Calculated properties

PbSiC2 in Pmm2, at 1.5 GPa | LDA (remark: doubtful) | mean carrier speed at the Fermi energy 6.881 10⁵ m/s
La2Rh4FeAs3 (lanthanum rhodium iron arsenide) in #115 | r²SCAN | bulk modulus 145 GPa
KYbBr3 in Pm-3m, +1.5% biaxial strain in the (111) plane | PBEsol (remark: doubtful) | harmonic mean of the directional hole effective masses 1.302 m0
GaB5N4P2 in #187 | rVV10 | cell volume per atom 12.9 Å³ per atom
YOI (yttrium oxide iodide) in #129 | rev-vdW-DF2 | density 5.454 g/cc | avg. NN distance rNN 2.615 angstrom | length of lattice vector a 3.922 angstrom | lattice constant c 9.176 angstrom | mean distance d_avg of the 4 nearest atoms from the Y site 2.244 angstrom [expt.: a = 3.92 Å]
intermetallic CdLaAu2Zn2 in #164, +1.5% uniaxial strain along [11-20] | PBEsol | cell volume per atom 20.1 Å³ per atom
intermetallic Rh7Ag in #225 | PBEsol | ΔHf 0.16 eV/atom
intermetallic Nb2PtAg3 in #25 | PET-OMat-S (machine-learned potential) (remark: without LO-TO splitting) | highest Γ-point phonon frequency 209 cm-1
BiInTe3 in R3m | rVV10 | cell volume per atom 34.3 Å³ per atom
In3GaTeSe2S in #10 | HSE06+D3 | length of lattice vector a 6.901 angstrom | b-axis lattice constant 3.979 angstrom | lattice constant c 17.21 angstrom | density 5.143 g/cc | avg. NN distance rNN 2.569 angstrom | conventional-cell β 90.35 deg
BaSbO3 in #12 | HSE06 (remark: doubtful: the k-points may have missed a band edge, or a crossing of bands) | calculated bandgap energy 1.55 eV [expt.: BaSbO3 (breathing-distorted cubic perovskite, Fm-3m): smallest direct gap = 2.54 eV (powder, 300 K, diffuse reflectance spectroscopy)]
SrNbPSe2 in #123 | PBEsol (remark: doubtful) | DOS near EF (about ±0.2 eV) 0.381 states/eV per atom
C16H28CuN2O2 in #15 | Hartree-Fock | calculated bandgap energy 10.71 eV
intermetallic PtHg8 in #139 | PBEsol (remark: without LO-TO splitting) | highest Γ-point phonon frequency 92 cm-1
NaEuAg2Cu2Ge4 in #21 | HSEsol | magnetization M 0.69 μB/atom
Rb2MnH4 (rubidium manganese hydride) in #139 | PBEsol (remark: not the ground state) | cell volume per atom 16.6 Å³ per atom
Pd3Se2 (palladium selenide) in #155 | RPA@r2SCAN | ΔHf -0.27 eV/atom
orthorhombic MnAl6 | PET-OMAD-S (machine-learned potential) | cell volume per atom 15.0 Å³ per atom
intermetallic Y2AuMg in #225 | r²SCAN | bulk modulus 66 GPa
intermetallic MnFe3Pd3Ni in #25 | PBEsol | density 9.709 g/cc | avg. NN distance rNN 2.568 angstrom | length of lattice vector a 2.663 angstrom | b-axis lattice constant 3.644 angstrom | lattice constant c 10.58 angstrom | mean distance d_avg of the 12 nearest atoms from the Pd site 2.641 angstrom
Sr3NiO4 in R-3c | GAM | magnetization M 0.25 μB/atom
intermetallic MnNi2 in #11, +3% uniaxial strain along [100] | SevenNet-0 (machine-learned potential) | E_strained − E_unstrained 3.245 meV per atom | uniaxial normal stress (compression negative) 2.958 GPa
germanium-III, +1.5% biaxial strain in the (100) plane | revPBE0 | photon energy at which the absorption coefficient reaches 10 μm⁻¹ 1.949 eV | 589 nm reflectivity 49.98 % | refractive index at a wavelength of 589 nm 5.768 | optical extinction coefficient at a wavelength of 589 nm 0.567 | refractive index at a wavelength of 193 nm 1.075 | optical extinction coefficient at a wavelength of 193 nm 2.979 [expt.: unstrained Ge (diamond, Fd-3m): refractive index = 3.99]
LaRu2Si in Cmcm, at 16 GPa | optPBE-vdW | DOS near EF (about ±0.2 eV) 0.676 states/eV per atom